DFT results

We ran r²SCAN on PtCuNi2Al4 (Amm2) and found that its V/N is 13 Å³/atom.

We ran MACE-MPA-0 (machine-learned potential) on tetragonal Mg<sub>2</sub>GdAg (I4/mmm) (at a pressure of 4.5 GPa) and found that its V/N is 21 Å³/atom.

When MgGeAs2 (I-42d) (at 0.5 GPa) is calculated with r²SCAN, the V/N is 24 Å³/atom.

When orthorhombic SAsF<sub>3</sub> (Pnma) is calculated with r²SCAN+D3(BJ), the V/N is 20 Å³/atom.

When trigonal TiV<sub>3</sub>In<sub>2</sub>C<sub>2</sub> (P3m1) is calculated with r²SCAN+D3(BJ), the V/N is 13 Å³/atom.

We ran HSE on RuIn3 (P42/mnm) (+1% uniaxial strain along [100]) and found that its V/N is 22 Å³/atom.

We ran GGA-PBEsol on orthorhombic Ta<sub>6</sub>NbMo<sub>5</sub> (Immm) and found that its V/N is 17 Å³/atom.

In the lab, NbN (P63/mmc) shows a volume of 10.55 Å³/atom (diffraction). When δ′-NbN is calculated with PET-OMAD-S (machine-learned potential), the V/N is 10 Å³/atom.

When tetragonal BeCN<sub>2</sub> (I-42d) ((001)-plane biaxial strain: +0.75%) is calculated with HSE, the V/N is 10 Å³/atom.

When RePd6Au2 (C2/m) is calculated with GGA-PBEsol, the V/N is 15 Å³/atom.

When tetragonal Ir<sub>4</sub>Cu<sub>3</sub>Al (I4/mmm) is calculated with PET-OMAD-S (machine-learned potential), the V/N is 13 Å³/atom.

We ran r²SCAN on monoclinic Cu<sub>4</sub>ScInAl<sub>2</sub>S<sub>4</sub>Se<sub>4</sub> (C2) ((100)-plane biaxial strain: -2%) and found that its V/N is 21 Å³/atom.

We ran r²SCAN on orthorhombic Zr<sub>2</sub>PdSi<sub>2</sub> (Immm) and found that its V/N is 17 Å³/atom.

When tetragonal CaAg<sub>6</sub>Ge<sub>2</sub> (P4/mmm) ((001)-plane biaxial strain: +1%) is calculated with SOGGA, the V/N is 18 Å³/atom.

We ran r²SCAN on cubic MgPtNiIn (F-43m) (under uniaxial strain of +2% in the [111] direction) and found that its V/N is 16 Å³/atom.

Experiment gives NdS2 (P4/nmm) a volume of 21.65 Å³/atom (diffraction). We ran MACE-MPA-0 (machine-learned potential) on NdS2 (P21/c) and found that its V/N is 22 Å³/atom.

We ran r²SCAN on monoclinic Cd<sub>6</sub>S<sub>2</sub>SeTe<sub>3</sub> (Cm) ((001)-plane biaxial strain: -1%) and found that its V/N is 30 Å³/atom.

In the lab, unstrained SrSiO3 (C2/c) shows a volume of 14.92 Å³/atom (293 K, diffraction). We ran rSCAN on cubic perovskite SrSiO<sub>3</sub> ((001)-plane biaxial strain: -0.5%) and found that its V/N is 10 Å³/atom.

When rhombohedral InGa<sub>3</sub>BSb<sub>5</sub> (R3m) is calculated with GGA-PBEsol, the V/N is 28 Å³/atom.

We ran MACE-MPA-0 (machine-learned potential) on TiZnAl (P63/mmc) (+2% uniaxial strain along [1-100]) and found that its V/N is 15 Å³/atom.

We ran GGA-PBEsol on Ru3In2B2 (Cmmm) and found that its V/N is 13 Å³/atom.

When cubic FeIr<sub>2</sub>Ga (Fm-3m) (at a pressure of 6 GPa) is calculated with LAK, the V/N is 14 Å³/atom.

We ran r²SCAN on hexagonal RbKLiP (P6<sub>3</sub>mc) (remark: doubtful: it relaxed to a cell whose proportions differ from the given one's by over 8%) and found that its V/N is 30 Å³/atom.

We ran PET-OMAD-S (machine-learned potential) on rhombohedral Pd<sub>4</sub>Ag (R-3m) (under uniaxial strain of -1% in the [11-20] direction) and found that its V/N is 15 Å³/atom.

We ran DFT-LDA on hexagonal SnSSe (P6<sub>3</sub>mc) ((0001)-plane biaxial strain: +2%) and found that its V/N is 24 Å³/atom.

We ran AM05 on trigonal InGa<sub>2</sub>Al<sub>3</sub>As<sub>6</sub> (P3m1) and found that its V/N is 24 Å³/atom.

We ran GGA-PBEsol on hexagonal Nb<sub>4</sub>PbGaC<sub>2</sub> (P-6m2) and found that its V/N is 15 Å³/atom.

When orthorhombic FeMn (Pmma) is calculated with BEEF-vdW (remark: doubtful), the V/N is 10 Å³/atom.

We ran GGA-PBEsol on orthorhombic Mn<sub>5</sub>PtCo<sub>6</sub> (Cmmm) and found that its V/N is 11 Å³/atom.

We ran GGA-PBEsol on trigonal Fe<sub>5</sub>Sn (P-3m1) ((0001)-plane biaxial strain: -1.5%) and found that its V/N is 12 Å³/atom.

When tetragonal ordered Cs<sub>0.5</sub>Rb<sub>0.5</sub>H (P4/mmm) ((110)-plane biaxial strain: +1.2%) is calculated with AM05, the V/N is 26 Å³/atom.

When tetragonal ordered ScTe<sub>0.5</sub>S<sub>0.5</sub> (P4/mmm) is calculated with GGA-PBEsol, the V/N is 21 Å³/atom.